DFT results

When Z phase (CrNbN) is calculated with r2SCAN meta-GGA, the largest local spin moment inside an integration sphere is 1.33 μ_B. When RbPbCoCl5 (C2/c) is calculated with r2SCAN+U+rVV10, the largest local spin moment inside an integration sphere is 2.60 μ_B. We ran r2SCAN+rVV10 on MnTa2NbS8 (Pmm2) and found that its largest local spin moment inside an integration sphere is 2.52 μ_B. We ran r2SCAN+U+rVV10 on CrF5 (P2_1) and found that its largest local spin moment inside an integration sphere is 0.83 μ_B and its total energy of the lowest non-AM ordering minus that of the lowest AM ordering is -0.9 meV per magnetic atom. We ran r2SCAN meta-GGA on HfCo2Zn (P4/mmm) and found that its largest local spin moment inside an integration sphere is 1.07 μ_B and its total energy of the lowest non-AM ordering minus that of the lowest AM ordering is -23 meV per magnetic atom. We ran r2SCAN meta-GGA on BiNi2Se3 (P-3m1) and found that its largest local spin moment inside an integration sphere is 1.07 μ_B. Experimentally, NiMoO4 (C2/m) has an ordered moment of 1.62 μB (for Ni, 1.5 K, neutron powder diffraction). We ran r2SCAN+U on wolframite-type NiMoO4 (P2/c) and found that its largest local spin moment inside an integration sphere is 1.69 μ_B. We ran r2SCAN+rVV10 on BaYMnTe4 (P2_1/m) and found that its largest local spin moment inside an integration sphere is 4.12 μ_B. When FrAgF5 (Immm) is calculated with r2SCAN meta-GGA, the largest local spin moment inside an integration sphere is 0.11 μ_B. We ran r2SCAN meta-GGA on Ti10Nb4Ga (C2/m) and found that its largest local spin moment inside an integration sphere is 1.11 μ_B. When NaCrW2O8 (P2/c) is calculated with r2SCAN+U, the largest local spin moment inside an integration sphere is 2.41 μ_B. Experiment gives LiMnAs (P4/nmm) an ordered moment of 3.72 μB (tetragonal, antiferromagnetic, for Mn, 1.6 K, neutron powder diffraction). When LiMnAs (P4/nmm) is calculated with r2SCAN meta-GGA, the largest local spin moment inside an integration sphere is 4.03 μ_B. We ran r2SCAN meta-GGA on K2Ni2PuS4 (C2/m) and found that its largest local spin moment inside an integration sphere is 4.48 μ_B.